Simulation summary

Task: estimate the optB86b-vdW result for wolframite InNbO4.
Answer: isotropic shear modulus 63.3 GPa, E_iso 169 GPa, isotropic Poisson ratio ν 0.333, elastic stiffness constant C11 245 GPa, elastic stiffness constant C12 142 GPa and elastic stiffness constant C13 142 GPa

When GaP (F-43m) is measured, the shear modulus is 56.5 GPa, the Young's modulus is 139 GPa (polycrystal, 298 K), the Poisson's ratio is 0.305 (298 K), the C11 is 140.5 GPa (cubic) and the C12 is 62 GPa (zincblende, 300 K).
Q: What does BLYP give for zinc-blende GaP?
A: The isotropic shear modulus is 49.3 GPa, the E_iso is 118 GPa, the isotropic Poisson ratio ν is 0.197, the elastic stiffness constant C11 is 113 GPa, the elastic stiffness constant C12 is 40.8 GPa and the elastic stiffness constant C13 is 40.8 GPa.

Experiment gives KCoF3 (Pm-3m) a shear modulus of 36.9 GPa (VRH average of elastic constants of Rousseau et al.) and a Poisson's ratio of 0.297 (perovskite, 298 K, Hill average of measured single-crystal constants, ultrasonic pulse).
Task: estimate the AM05 result for perovskite KCoF3 (Pm-3m).
Answer: isotropic shear modulus 33.5 GPa, E_iso 87.8 GPa, isotropic Poisson ratio ν 0.312, elastic stiffness constant C11 131 GPa, elastic stiffness constant C12 51.3 GPa and elastic stiffness constant C13 51.3 GPa

Q: What does r2SCAN+D3 give for BaV2O6·H2O (P212121)?
A: The isotropic shear modulus is 18.4 GPa, the E_iso is 47.1 GPa, the isotropic Poisson ratio ν is 0.276, the elastic stiffness constant C11 is 61.7 GPa, the elastic stiffness constant C12 is 31.4 GPa and the elastic stiffness constant C13 is 24.9 GPa.

When As (R-3m) is measured, the Young's modulus is 39 GPa, the C11 is 123.6 GPa (α-As), the C12 is 30.3 GPa (single crystal, ultrasonic pulse echo) and the C13 is 62.3 GPa (α-As).
Task: estimate the optB86b-vdW result for gray As (R-3m).
Answer: isotropic shear modulus 33.3 GPa, E_iso 81.5 GPa, isotropic Poisson ratio ν 0.222, elastic stiffness constant C11 135 GPa, elastic stiffness constant C12 42.7 GPa and elastic stiffness constant C13 29.5 GPa

As measured, Ni3Sn4 (C2/m) has a shear modulus of 50 GPa (293 K, from Young's modulus and Poisson's ratio measured in compression), a Young's modulus of 133.3 GPa (298 K) and a Poisson's ratio of 0.33 (monoclinic).
Q: What does HSE06+D3 give for Ni3Sn4 (C2/m)?
A: The isotropic shear modulus is 62.7 GPa, the E_iso is 162 GPa, the isotropic Poisson ratio ν is 0.293, the elastic stiffness constant C11 is 234 GPa, the elastic stiffness constant C12 is 92.2 GPa and the elastic stiffness constant C13 is 74.1 GPa.

Experimentally, TmPO4 (I41/amd) has a Young's modulus of 162 GPa (polycrystal, 98% dense) and a Poisson's ratio of 0.303 (polycrystal, 98% dense).
Task: estimate the r2SCAN+rVV10 result for TmPO4 (I41/amd).
Answer: isotropic shear modulus 77.3 GPa, E_iso 202 GPa, isotropic Poisson ratio ν 0.304, elastic stiffness constant C11 327 GPa, elastic stiffness constant C12 36.2 GPa and elastic stiffness constant C13 110 GPa

Experimentally, DyVO4 (I41/amd) has a C11 of 242 GPa and a C12 of 50 GPa (tetragonal I4_1/amd, 298 K, Brillouin scattering).
Q: What does DFT (LDA) give for DyVO4 (I41/amd)?
A: The isotropic shear modulus is 54.8 GPa, the E_iso is 147 GPa, the isotropic Poisson ratio ν is 0.344, the elastic stiffness constant C11 is 287 GPa, the elastic stiffness constant C12 is 59.1 GPa and the elastic stiffness constant C13 is 96.7 GPa.

Q: What does DFT (r2SCAN) give for orthorhombic YAlO3?
A: The isotropic shear modulus is 125 GPa, the E_iso is 314 GPa, the isotropic Poisson ratio ν is 0.251, the elastic stiffness constant C11 is 317 GPa, the elastic stiffness constant C12 is 138 GPa and the elastic stiffness constant C13 is 131 GPa.

Experiment gives YbP (Fm-3m) a C11 of 270.3 GPa (NaCl structure, single crystal, Brillouin scattering) and a C12 of 150.4 GPa (NaCl structure, single crystal, Brillouin scattering).
Q: What does rev-vdW-DF2 give for NaCl-type YbP?
A: The isotropic shear modulus is 41.7 GPa, the E_iso is 104 GPa, the isotropic Poisson ratio ν is 0.252, the elastic stiffness constant C11 is 181 GPa, the elastic stiffness constant C12 is 15.0 GPa and the elastic stiffness constant C13 is 15.0 GPa.

Q: What does vdW-DF2 give for LiCrGe2O6 (P21/c)?
A: The isotropic shear modulus is 53.3 GPa, the E_iso is 134 GPa, the isotropic Poisson ratio ν is 0.259, the elastic stiffness constant C11 is 176 GPa, the elastic stiffness constant C12 is 73.0 GPa and the elastic stiffness constant C13 is 60.6 GPa.

In experiments on ZnSb (Pbca), the shear modulus is 32.2 GPa (at 300 K, from ultrasonic elastic constants), the Young's modulus is 80.6 GPa (single crystal, 300 K, Hill average of ultrasonic elastic constants) and the Poisson's ratio is 0.253 (single crystal, 300 K, Hill average of ultrasonic elastic constants).
Task: estimate the DFT (r2SCAN) result for orthorhombic ZnSb (Pbca).
Answer: isotropic shear modulus 35.2 GPa, E_iso 87.0 GPa, isotropic Poisson ratio ν 0.238, elastic stiffness constant C11 99.4 GPa, elastic stiffness constant C12 32.7 GPa and elastic stiffness constant C13 32.6 GPa

Q: What does r2SCAN+D4 give for fluorite-type AuGa2?
A: The isotropic shear modulus is 19.2 GPa, the E_iso is 53.9 GPa, the isotropic Poisson ratio ν is 0.405, the elastic stiffness constant C11 is 112 GPa, the elastic stiffness constant C12 is 86.0 GPa and the elastic stiffness constant C13 is 86.0 GPa.

Task: estimate the DFT (r2SCAN) result for alpha-Sr3(PO4)2 (R-3m).
Answer: isotropic shear modulus 49.5 GPa, elastic stiffness constant C12 65.7 GPa, elastic stiffness constant C13 54.7 GPa, elastic stiffness constant C44 47.3 GPa and elastic stiffness constant C66 46.7 GPa

In experiments on CuCrO2 (R-3m), the C11 is 242 GPa (experimental value quoted from Aktas et al.).
Q: What does optB86b-vdW give for mcconnellite (CuCrO2)?
A: The isotropic shear modulus is 51.0 GPa, the E_iso is 138 GPa, the isotropic Poisson ratio ν is 0.352, the elastic stiffness constant C11 is 193 GPa, the elastic stiffness constant C12 is 74.9 GPa and the elastic stiffness constant C13 is 145 GPa.

Q: What does AM05 give for monoclinic Cu2GeS3?
A: The isotropic shear modulus is 36.7 GPa, the E_iso is 95.9 GPa, the isotropic Poisson ratio ν is 0.305, the elastic stiffness constant C11 is 145 GPa, the elastic stiffness constant C12 is 56.8 GPa and the elastic stiffness constant C13 is 47.7 GPa.